Au3In2Sb in #63 by HSE06 (remark: doubtful: it includes the strain energy of another functional's geometry) -> ΔEf -0.2 eV/atom
UPd2S4 in #15, neutral antisite S on the Pd sublattice (S_Pd), calculated in a cell of 28 atoms by PBEsol+SOC (remark: doubtful: the moment doesn't fit the electron count, so bands are partly filled on this k-mesh) -> net magnetic moment of the simulation cell (spin only) 6.407 μ_B, largest local magnetic moment (spin contribution) 1.485 μ_B, largest single-atom μ_orb (magnitude) 2.230 μ_B
Mn3Ir4Ga in Pmmm, neutral Ga vacancy, 32-atom cell by PBEsol (remark: doubtful) -> average outward displacement of the defect's nearest neighbors -0.052 angstrom, maximum atomic displacement in the host lattice 0.075 angstrom
Sc3PtGa2Al3 in #189, neutral antisite Sc on the Ga sublattice (Sc_Ga), calculated in a cell of 27 atoms by r2SCAN -> average outward displacement of the defect's nearest neighbors 0.091 angstrom, maximum atomic displacement in the host lattice 0.120 angstrom
Hf6PtP2 in #189 by PBEsol -> cell volume per atom 18 Å³ per atom
Ba3GaO5 in #140, neutral Ga vacancy defect (Vac_Ga), calculated in a cell of 36 atoms by PBEsol -> mean density of states in a window of roughly ±0.4 eV centred on EF 0.686 states/eV per atom
Ca4AgCuN2(010) in #38, thickness t = 5.3 Å by HSE06 -> calculated band gap Eg 0.0 eV
YInV2O8 in #119 by HSE06 -> cell length a 6.975 angstrom, unit-cell parameter c 6.265 angstrom, density ρ 4.725 g/cc, average nearest-neighbor distance 1.785 angstrom, minimum nearest-neighbour distance 1.691 angstrom
iridium tetrafluoride(010) in #43, thickness t = 11.9 Å by r2SCAN -> largest local magnetic moment (spin contribution) 1.422 μ_B
Au2Ag in #139, Li-for-Ag substitution (Li_Ag), 1-in-9 replacement by r2SCAN+SOC (remark: doubtful: it includes the strain energy of another functional's geometry) -> substitutional energy -1.0 eV
Pt5Ni7(001) in #12, thickness t = 11.0 Å by PBEsol -> mean density of states in a window of roughly ±0.2 eV centred on EF 1.599 states/eV per atom, spin polarisation in the vicinity of the Fermi level -58.27 %, largest local magnetic moment (spin contribution) 0.856 μ_B
Sr4TaTi3O12 in #229, neutral Sr vacancy defect (Vac_Sr), 40-atom host supercell, chemical potentials taken from the elemental phases by PBEsol -> formation enthalpy 3.8 eV
rutile titania by PBE0 -> elastic stiffness c44 133.0 GPa, Voigt-Reuss-Hill Poisson ratio ν_VRH 0.277, vL (polycrystal) 9.795 km s⁻¹, polycrystalline shear wave velocity 5.439 km s⁻¹, Debye temperature ΘD from the average sound velocity 829.1 K; vs experiment: C44 123.8 GPa (single crystal, 300 K), Poisson's ratio 0.28 (rutile), longitudinal speed of sound 9.15 km/s (rutile, polycrystal), transverse speed of sound 5.4 km/s (rutile, single crystal), Debye temperature 760 K (rutile)
Mg4ZnSTe2Se2 in #1 by SevenNet-l3i5 (machine-learned potential) -> compression modulus 41 GPa
SrCa2Nb3O9 in #164 by PBEsol (remark: doubtful: the cell and its end members may not have kept one structure) -> excess enthalpy over a mechanical mixture of Pm-3m SrNbO3 and Pm-3m CaNbO3 -0.033 meV per atom
HfZr2CN2 in #139, Si-for-C substitution (Si_C), 1-in-5 replacement by PBEsol -> mean density of states in a window of roughly ±0.4 eV centred on EF 0.281 states/eV per atom
Mg3Pd in P63cm, neutral Mg-on-Pd antisite, 24-atom cell, Pd-rich by HSE06 (remark: doubtful: it includes the strain energy of another functional's geometry) -> formation enthalpy 3.3 eV
beta-HCoO2 by r2SCAN -> cell length a 2.848 angstrom, unit-cell parameter c 12.92 angstrom; vs experiment: a = 2.855, c = 13.158 Å (NaHF2 type, X-ray powder diffraction)
La3Pt9AlB2 in P-3m1, Lu substituting for La (6-fold site), 1 in 6 by HSE12 -> mean density of states in a window of roughly ±0.4 eV centred on EF 0.198 states/eV per atom
Tl2ZrBr6 in #148, Hf-for-Zr substitution (Hf_Zr), 1-in-4 replacement by rVV10 -> calculated widest DOS gap near the Fermi level EF 2.464 eV, calculated occupied-unoccupied gap 2.464 eV
FeCoAs4 in #10, neutral As vacancy defect (Vac_As) (next to 1 As, 2 Co and 1 Fe), calculated in a cell of 24 atoms by PBEsol (remark: doubtful: the average over energy may be far from the value at the Fermi level itself, and can even change the other way) -> mean density of states in a window of roughly ±0.4 eV centred on EF 0.444 states/eV per atom
ZrFeNiPd3 in R3m by PBEsol -> ΔEf -0.2 eV/atom
MgAg2Zn in #225, Li-for-Mg substitution (Li_Mg), 1-in-8 replacement by SOGGA (remark: doubtful: it includes the strain energy of another functional's geometry) -> substitutional energy 0.0 eV
HfTiNi2 in P21/m, (010) surface, 4.0 Å film by HSE06 -> mean density of states in a window of roughly ±0.2 eV centred on EF 0.735 states/eV per atom